Calculated properties

[PBE] LaYAl2O6 (R32): cell volume per atom = 10.8 A^3/atom
[r2SCAN] W2NbAl9 (P-1): formation enthalpy = -0.27 eV atom⁻¹
[PBEsol] Co3Pt2Cu3 (P-4m2), uniaxial ε_[001] = +2.25%, ε⊥ = 0: mean distance to the closest neighbouring atom = 2.571 angstrom, minimum distance from Pt to its nearest neighbors = 2.567 angstrom, first-shell Pt bond distance (max.) = 2.638 angstrom
[PBE] HfSi2O6 (C222): cell volume per atom = 17.3 A^3/atom
[PBEsol] Cd2SeTe (P-4m2): shear modulus (VRH average) = 14.50 GPa, E_VRH = 39.38 GPa, elastic stiffness coefficient c11 = 71.01 GPa, elastic stiffness coefficient c12 = 28.49 GPa, elastic stiffness coefficient c13 = 40.46 GPa
[PW91] CeMg (Pm-3m) (remark: without LO-TO splitting): maximum zone-center phonon frequency (no LO-TO splitting) = 215 cm-1
[PET-OMat-S (machine-learned potential)] MgLiBi (P4/nmm): cell volume per atom = 23.5 A^3/atom
[PBEsol] Sn2Ge3SiN8 (Cm), +1.5% equibiaxial strain in (001), other strain components zero (remark: without LO-TO splitting): maximum zone-center phonon frequency (no LO-TO splitting) = 826 cm-1
[PBE+D3(BJ)] AuGaBr4 (C2/m), at 3 GPa (remark: doubtful): mean distance to the closest neighbouring atom = 2.404 angstrom
[MACE-MPA-0 (machine-learned potential)] V2WTi2C5 (R-3m): elastic stiffness coefficient c44 = 225.9 GPa, Poisson's ratio (Hill) = 0.259, polycrystalline longitudinal sound velocity = 8.678 km/s, polycrystalline shear wave velocity = 4.951 km/s, θD^el = 769.0 K
[PBEsol] klockmannite CuSe (P63/mmc): N(E) within ~0.4 eV of EF = 0.327 states/eV per atom
[LDA] BST 50/50 (Fm-3m), +2.4% equibiaxial strain in (110), other strain components zero: computed Eg (direct) = 1.652 eV; vs measured: BaSrTi2O6 (alloy, Pm-3m): smallest direct gap 3.96 eV (film, optical transmittance)
[LAK] SiGe5P8 (Pm) (remark: doubtful: the gap is so narrow that the bands may be inverted): effective mass of electrons = 0.35 m₀
[LDA] silver monochloride (Pm-3m): total energy with respect to the NaCl-type structure = 124.3 meV per atom
[PBE+D3(BJ)] In3Ga5Te3Se5 (P3m1), under biaxial strain of +1.6% in the (11-20) plane: energy relative to the unstrained structure = 2.131 meV per atom, avg. in-plane stress (+ = tension) = 0.826 GPa
[PBEsol] In4PAs3 (Pmm2), +2.4% biaxial strain in the (001) plane, other dimensions held: energy relative to the unstrained structure = 11.71 meV per atom, avg. in-plane stress (+ = tension) = 2.726 GPa
[PBE] platinum monohydride (Fm-3m): N(E) within ~0.2 eV of EF = 0.262 states/eV per atom, mean Fermi velocity ⟨vF⟩ = 7.324 10⁵ m/s
[PBE] V5BGe3 (P63/mcm): net magnetic moment μ = 0.00 Bohr magnetons per atom
[PBEsol] Si2CO6 (C222), at 5 GPa: cell volume per atom = 11.3 A^3/atom
[HSE06] Hf3TiO8 (Cmmm): computed Eg (direct) = 3.150 eV
[PET-OMat-S (machine-learned potential)] Ti3Ni3Al2 (Pm): formation enthalpy = -0.41 eV atom⁻¹
[r2SCAN] Tl3SbS3 (R3m), strained +2.25% in shear between [0001] and [1-100]: directionally averaged hole effective mass (harmonic mean) = 0.381 m₀; vs measured: unstrained Tl3SbS3 (R3m): hole mass 0.196 m_e (light holes, 10 K, from exciton line shapes in wavelength-modulated reflection)
[SevenNet-l3i5 (machine-learned potential)] NaBiZr2O6 (P4/mmm): cell volume per atom = 14.3 A^3/atom
[SevenNet-l3i5 (machine-learned potential)] Al2SiO5 (C2/c): total energy with respect to the P-1 structure = 78.06 meV per atom
[PBE] Co4GePb (P-6m2): cell volume per atom = 13.4 A^3/atom
[PBEsol] NaLi2F3 (P2/m), +0.5% biaxial strain in the (010) plane: cell volume per atom = 9.7 A^3/atom
[PBE0@PBE] CdZn3S3Se (Cm), -0.8% biaxial strain in the (001) plane: computed Eg (direct) = 3.203 eV
[HSE06] antiperovskite ErRh3C: highest spin moment of any atom = 3.004 μ_B
[r2SCAN] MnP-type platinum monogermanide: lattice parameter a = 5.774 angstrom, b-axis lattice constant = 3.719 angstrom, unit cell dimension c = 6.117 angstrom, ρ_calc = 13.54 g/cc, mean distance to the closest neighbouring atom = 2.484 angstrom, minimum distance from Ge to its nearest neighbors = 2.484 angstrom; vs measured: a = 5.719, b = 3.697, c = 6.084 Å (diffraction, on the paper's own axes)
[r2SCAN] Al (Fm-3m), +2% biaxial strain in the (001) plane, other dimensions held: N(E) within ~0.2 eV of EF = 0.363 states/eV per atom, mean Fermi velocity ⟨vF⟩ = 15.45 10⁵ m/s, avg. in-plane stress (+ = tension) = 4.263 GPa
[rev-vdW-DF2] InScAsI (P-6m2), at 3 GPa: N(E) within ~0.2 eV of EF = 0.514 states/eV per atom
[MACE-MPA-0 (machine-learned potential)] Pt3PdGeSi3 (Pm): lowest q = 0 optical phonon frequency ν_opt (minus sign if imaginary) = 36.29 cm-1